{"compound": "Bi₂Te₃", "space_group": "R-3m, No. 166", "method": "DFT-LDA", "remark": "doubtful: the gap is so narrow that the bands may be crossed or inverted", "calculated smallest direct gap [eV]": 0.143, "measured": "smallest direct gap = 0.18 eV"}
{"compound": "SrTiNi2Zn", "space_group": "Amm2", "system": "+1% biaxial strain in the (001) plane", "method": "PET-OMat-S (machine-learned potential)", "energy relative to the unstrained cell [meV/atom]": 0.897, "mean in-plane stress, positive in tension [GPa]": 0.747}
{"compound": "NaSbTe2", "space_group": "P3m1", "method": "GW (G0W0 from PBE)", "calculated band gap [eV]": 0.61, "measured": "NaSbTe2 (alloy, Fm-3m): band gap = 0.47 eV"}
{"compound": "Co2SiO4", "space_group": "Fd-3m", "system": "+0.8% biaxial strain in the (110) plane", "method": "r2SCAN meta-GGA", "net magnetic moment [μB per atom]": 0.86}